Calculated properties

Q: What does r2SCAN give for BaMnSbSe4 (space group P21/c)?
A: The volume is 29.7 Å³/atom.

Task: estimate the PBEsol+DMFT at 600 K with a fixed double counting, paramagnetic result for SnInV4Nb2 (space group #123) (double counting: fixed, bands: pbesol, kelvin: 600).
Answer: paramagnet's gap by DMFT 0.0 eV, mass enhancement by DMFT 1.73, electronic heat capacity coefficient γ by DMFT, per formula unit 54.1 mJ/(mol K²), paramagnet's largest lasting local moment along one axis by DMFT 0.79 μB and largest instantaneous local moment along one axis by DMFT 2.11 μB

Q: What does r²SCAN+rVV10 give for TiAl2Te5 (space group #2)?
A: The density is 4.79 g/cm³, the energy above competing phases is 31 meV/atom, the cohesive energy is 3.73 eV/atom and the states at Fermi level is 0.16 per eV per atom.

Q: What does r²SCAN+U+rVV10 give for FeMnGeO4 (space group #62)?
A: The density is 4.97 g/cm³ and the energy above competing phases is 20 meV/atom.

Task: estimate the r2SCAN result for RuLa3 (space group #62).
Answer: bulk modulus 38 GPa

Q: What does r²SCAN+U+rVV10 give for VCrF8 (space group #12)?
A: The net moment is 0.00 μB/atom.

Task: estimate the r²SCAN+rVV10 result for TiHfSe3 (space group #12).
Answer: net moment 0.00 μB/atom

Q: What does HSE06 give for Ba4Sr2Sn3Tc3O18 (space group P4/mmm)?
A: The energy of formation is -2.25 eV/atom.

Task: estimate the HSE06 result for Bi2AlNaCs2 (space group #72).
Answer: computed band gap 1.08 eV

Task: estimate the the learned potential PET-OMATPES, at its own relaxed structure and not DFT's result for Ni5Hf2N (space group #11).
Answer: volume in a learned potential, at its own relaxed structure 11.96 Å³ per atom, formation energy in a learned potential, at its own relaxed structures -0.655 eV per atom and energy above rivals in a learned potential, at its own relaxed structures 99 meV per atom

Q: What does r2SCAN give for Ir4Si3 (space group #62)?
A: The density is 13.85 g/cm³, the energy above competing phases is 170 meV/atom, the cohesive energy is 6.60 eV/atom and the states at Fermi level is 0.39 per eV per atom.

Task: estimate the r2SCAN result for FeZn2CuO4 (space group #164).
Answer: volume 11.7 Å³/atom

Task: estimate the r2SCAN result for Zr3DyN2 (space group #15).
Answer: volume 16.9 Å³/atom

Task: estimate the PBEsol result for LiFe2Mo3N6 (space group Cmcm).
Answer: energy of formation -0.51 eV/atom

Task: estimate the r2SCAN result for K3Ta2TcO8F (space group Cmmm).
Answer: largest atomic moment 1.29 μB, magnetisation 0.00 T and lead of parallel spins over the best other order -439 meV per magnetic atom

Q: What does r²SCAN+rVV10 give for Pd2Ni(01-11) surface (space group #164)?
A: The work function is 5.03 eV.

Q: What does r2SCAN give for NbIn2O3 (space group #14)?
A: The computed band gap is 0.00 eV.

Task: estimate the r2SCAN result for ZrLaO2 (space group #143).
Answer: density 6.48 g/cm³, energy above competing phases 93 meV/atom, cohesive energy 6.78 eV/atom and states at Fermi level 0.14 per eV per atom

Q: What does GW (G₀W₀@r²SCAN) give for TaCsS4 (space group #4)?
A: The computed band gap is 2.86 eV.

Task: estimate the r²SCAN+rVV10 result for BaCl2 (space group #166).
Answer: volume 41.4 Å³/atom
When BaCl2 (Fm-3m) is measured, the volume is 32.95 Å³/atom (diffraction).

Q: What does r²SCAN+rVV10 give for CrCu4Se5 (space group #166)?
A: The density is 6.03 g/cm³, the energy above competing phases is 33 meV/atom and the states at Fermi level is 0.44 per eV per atom.

Task: estimate the r2SCAN result for OsWSi3 (space group #107).
Answer: energy of formation -0.17 eV/atom

Task: estimate the PBEsol+DMFT at 600 K with a fixed double counting result for Ni3La4Ca2N6 (space group #71) (double counting: fixed, bands: pbesol, kelvin: 600).
Answer: magnetic ions' share of the states at the poorer edge of the gap by DMFT, taken as 0 if there is no gap or a wide band sets it 0.00 %

Q: What does r²SCAN+U give for VNbF6 (space group #2)?
A: The largest atomic moment is 2.20 μB, the magnetisation is 0.40 T and the lead of parallel spins over the best other order is 2 meV per magnetic atom.

Q: What does r2SCAN give for CaB2O4 (space group #14)?
A: The energy of formation is -2.91 eV/atom.
In experiments on CaB2O4 (orthorhombic, Pbcn), the formation enthalpy is -2031 kJ/mol.

Task: estimate the r²SCAN+rVV10 result for Bi2NiTcO6 (space group R3).
Answer: energy of formation -1.42 eV/atom

Task: estimate the AMSET (on r²SCAN's bands) result for chalcopyrite LiInTe2 (space group I-42d) (light: lamp, lifetime: 1, gap: HSE06, bands: semilocal, shift: -0.3) (remark: with an input set by hand).
Answer: mobility of electrons in the cell 124.6 cm²/(V s) and mobility of holes in the cell 29.9 cm²/(V s)

Q: What does r²SCAN+rVV10 give for In2TeS5 (space group #14)?
A: The energy of formation is -0.45 eV/atom.

Task: estimate the r2SCAN result for TaAu2F3 (space group #12).
Answer: volume 16.7 Å³/atom

Task: estimate the r2SCAN result for Sn2LiCs(111) surface (space group #227) (remark: perhaps lowered by a distortion).
Answer: surface energy 0.33 J/m2

Q: What does r²SCAN+rVV10 give for Sr2Li3NaS4 (space group #129)?
A: The volume is 20.8 Å³/atom.

Task: estimate the r2SCAN result for cubic SrRuO3 (space group Pm-3m).
Answer: density 6.43 g/cm³, energy above competing phases 26 meV/atom, cohesive energy 5.35 eV/atom and states at Fermi level 0.23 per eV per atom
In experiments on SrRuO3 (orthorhombic, Pnma), the density is 6.484 g/cm³.